Computed values

compound; symmetry; case; method; remark; result; measured
BaInLaO₄; I4mm; -; PBE0@PBE; -; calculated E_gap 5.16 eV; -
Bi₂InSbTe₆; -; nanosheet; DFT (PBEsol); doubtful; ionization potential 5.12 eV; -
Sc2FeO3S; P-6m2; spins ferromagnetic; DFT (PBEsol); -; average volume per atom 14.3 Å3/atom; -
gray Se; -; -; PW91; -; average volume per atom 28.6 Å3/atom; volume = 27.26 Å³/atom (diffraction)
O₉Pb₃SnTi₂; P4mm; -; HSE06 hybrid DFT; -; calculated direct band gap 3.369 eV; -
C₃Sn; P4̄m2; -; DFT (PBE); -; average volume per atom 10.4 Å3/atom; -
HfNbSe₃Te; -; nanosheet; rSCAN; doubtful; work function φ 4.82 eV; -
La2YLuO6; Pm; -3.6% uniaxial strain along [010]; HSE06@PBE; -; calculated E_gap 5.79 eV; -
TiAl3-type Pd₃V; -; ε_biax = +1.2% in the (001) plane; DFT (PBE); -; net magnetic moment μ 0.12 μB/atom; -
InGaAl4N6; Cm; -; PET-OMAD-S+D3(BJ) (machine-learned potential); -; K0 188 GPa; -
LaO₈P₃; Cm; -; DFT (PBEsol); doubtful; effective mass of electrons 4.57 m₀; -
Ge₂STe; Cm; ε_biax = -0.75% in the (100) plane; PBE0@PBE; -; calculated E_gap 1.20 eV; -
B₂NbTa; Amm2; -; SCAN; -; "mean density of states in a window of roughly ±0.2 eV centred on EF 0.206 states/eV per atom; average vF 6.318 10⁵ m/s"; -
O₄ScTa; Cmmm; -; DFT (PBE); without LO-TO splitting; ω_max(Γ) 794 cm^-1; -
PbFe2TiO6; R3; -0.5% biaxial strain in the (0001) plane; PBE+U; -; calculated direct band gap 1.615 eV; -
H₂PbSnV₂; Pmm2; -; DFT (PBEsol); -; average volume per atom 12.9 Å3/atom; -
HMn₂N; R3̄m; -; DFT (PBE); -; formation energy from the elements -0.18 eV/atom; -
WSSe; Pm; -3.6% biaxial strain in the (001) plane; DFT (PBEsol); -; calculated direct band gap 0.884 eV; WSSe (alloy, P63/mmc): optical gap = 1.77 eV (1 layer, micro-photoluminescence peak)
N₂SiZn; R3m; ε_biax = -2.4% in the (0001) plane; DFT (PBEsol); without LO-TO splitting; ω_max(Γ) 1029 cm^-1; -
TaNbC2; Ama2; -; MACE-MPA-0 (machine-learned potential); -; average volume per atom 11.7 Å3/atom; -
Be₄CdS₅; R3m; -; PET-OMAD-S (machine-learned potential); -; "elastic constant C44 37.30 GPa; polycrystalline Poisson's ratio ν (Hill average) 0.266; longitudinal sound speed in the polycrystalline material 6.659 km s⁻¹; speed of sound (shear waves, polycrystal) 3.759 km s⁻¹; Debye temperature from elastic wave velocities 493.9 K"; -
Mo₂SSe₇W₂; P3m1; ε_biax = -0.8% in the (0001) plane; PBE+D3(BJ); -; strain perpendicular to the (0001) plane 0.316 %; -
KYS2; R-3m; +0.5% uniaxial strain along [11-20]; PET-OMat-S (machine-learned potential); -; average volume per atom 26.3 Å3/atom; unstrained KYS2 (R-3m): volume = 25.54 Å³/atom (293 K, diffraction)
CoNiSi2; P4/mmm; -3.6% biaxial strain in the (100) plane; DFT (PBEsol); -; minimum optical phonon frequency ω_min at the Γ point (imaginary modes negative) 118.7 cm^-1; -